Ga3InS6 (Pc); r²SCAN+rVV10; ΔHf -0.80 eV/atom
Ta5LaN4 (C2/m); DFT-r2SCAN; atomic volume 13.8 A^3/atom
PtC (P-1); r²SCAN+rVV10; crystal density 14.39 g cm⁻³; energy relative to competing phases 68 meV per atom; E_coh 6.85 eV/atom; total DOS at the Fermi energy 0.85 per eV per atom
W2V3B4C3(20-23) (P-6m2); DFT-r2SCAN; specific surface energy 3.30 J m-2
InVO4 (Pbcn); DD-RSH-CAM with spin-orbit coupling; calculated Eg^dir − Eg (DD-RSH-CAM) 0.00 eV
Be4MgSe5 (P2_1); r²SCAN+rVV10; atomic volume 18.6 A^3/atom
Mo2AlBa4LiO12 (Fd-3m); DFT-HSE06; calculated E_gap 3.34 eV
FeHfP(013) (Pnma); DFT-r2SCAN; specific surface energy 1.91 J m-2
Co4Ge5 (P-4c2), double counting: fixed, bands: r2scan, kelvin: 600; r²SCAN+DMFT at 600 K with a fixed double counting; magnetic-ion contribution to the states at the poorer edge of the DMFT gap (0 if there is no gap or a wide band sets it) 0.00 %
Cs2SbBrCl5 (I41/amd), (111) surface; DFT-r2SCAN; specific surface energy 0.11 J m-2
Mo5O14Cl2 (P21); r²SCAN+rVV10; ΔHf -1.98 eV/atom
wurtzite CdTe (P63mc); DFT-r2SCAN; ε∞ (r2SCAN) 7.23; vs measured: CdTe (F-43m): electronic permittivity 7.1
CoP2 (P2_1/c); DFT-r2SCAN; ΔHf -0.52 eV/atom
ilmenite-type SnMgO3; DFT-r2SCAN; ε∞ (r2SCAN) 3.54
zincblende AlP; r²SCAN+rVV10; net spin moment 0.00 μB/atom
Tl2SnS3 (Pnma); r²SCAN+rVV10; crystal density 6.21 g cm⁻³; energy relative to competing phases 45 meV per atom; E_coh 3.37 eV/atom; vs measured: Tl2SnS3 (monoclinic, C2/m): density 6.27 g/cm³
AlGdO2 (P4/mmm); DFT-r2SCAN; atomic volume 12.2 A^3/atom
Pt2NiScLa2C4 (Pm); DFT-r2SCAN; ΔHf -0.56 eV/atom
CuFeRh4O8 (F-43m); DFT-HSE06; calculated smallest direct gap 1.65 eV; crystal density 7.13 g cm⁻³; energy relative to competing phases 13 meV per atom
Os2RaO6 (P2_12_12_1); DFT-r2SCAN; crystal density 9.37 g cm⁻³; energy relative to competing phases 14 meV per atom; E_coh 5.51 eV/atom
Mo6SrSe6 (P-6), start: HSE06; G₀W₀@HSE06; smallest direct quasiparticle gap from G0W0 on top of HSE06 0.46 eV; G0W0 offset of the lowest direct gap above the band gap (HSE06 starting point) 0.06 eV
V2MgSe3 (P6_3/mmc); r²SCAN+rVV10; net spin moment 0.00 μB/atom
Sc2MoN3 (C222), start: HSE06; DFT (HSE06); HSE06 generalized Kohn–Sham gap underlying the G₀W₀ calculation 1.14 eV
B6P (Cmcm); DFT-r2SCAN; shear elastic modulus 202 GPa; Young's modulus E 457 GPa; vs measured: B6P (R-3m): Young's modulus 454 GPa (polycrystal, nanoindentation); B6P (R-3m): shear modulus 205 GPa (polycrystal, derived from nanoindentation modulus and X-ray bulk modulus)